Computed values

CoInAl$_{2}$ (space group Cmcm, #63) by HSE03 → V/N 16 A^3/atom
Ba$_{6}$MgAu (space group I4/mmm, #139) by r2SCAN+SOC → V/N 50 A^3/atom
Al7N2P3As2 (space group R3m) by HSE06 → calculated direct gap E$_{g}$,dir 0.326 eV
Mn2S3 (space group R-3c), at 6 GPa by mBEEF → N(E) within ~0.2 eV of E$_{F}$ 0.420 states/eV per atom, highest spin moment of any atom 2.446 μ_B
Ni5Au2Sb (space group I4/mmm) by PBEsol+SOC → N(E) within ~0.2 eV of E$_{F}$ 0.720 states/eV per atom
TiVS$_{2}$Se$_{2}$ (space group P$\bar{3}$m1, #164), in the HfVS$_{2}$Se$_{2}$ lattice by rVV10 (remark: doubtful) → magnetocrystalline anisotropy K per atom (K > 0 for an easy axis) -0.062 meV/atom
Ba$_{2}$Pd$_{2}$Ag (space group C2/c, #15) by r2SCAN → E$_{form}$ -0.5 eV/atom
V$_{10}$Ru (space group C2/m, #12) by r2SCAN+rVV10 → N(E) within ~0.4 eV of E$_{F}$ 1.231 states/eV per atom
RbLiGeF6 (space group P312) by PBEsol0 → calculated E$_{g}$ 9.4 eV
PtB (space group I41/amd) by PBEsol → V/N 11 A^3/atom; vs expt.: PtB (P63/mmc): volume = 9.91 Å³/atom (diffraction)
Ba2BiTaO6 (space group R-3), +2.4% shear strain between [1-100] and [0001] by r2SCAN → electron effective mass m* 0.50 m_e
ordered Mg$_{0.75}$Hg$_{0.25}$Se (space group Pmm2, #25), in the Cd$_{3}$HgSe$_{4}$ lattice by r2SCAN → electron effective mass m* 0.18 m_e
Sr$_{2}$AsF (space group R$\bar{3}$m, #166) by LDA → calculated E$_{g}$ 0.8 eV
Ir$_{2}$Ni$_{2}$GeSi (space group P4mm, #99) by PBEsol → lowest zone-centre optic mode frequency (negative when imaginary) 75.77 cm⁻¹
Co$_{5}$Si (space group P$\bar{3}$m1, #164) by r2SCAN → E$_{form}$ -0.2 eV/atom
LaAu$_{3}$O$_{4}$ (space group Pm$\bar{3}$n, #223) by HSE06 → N(E) within ~0.4 eV of E$_{F}$ 0.249 states/eV per atom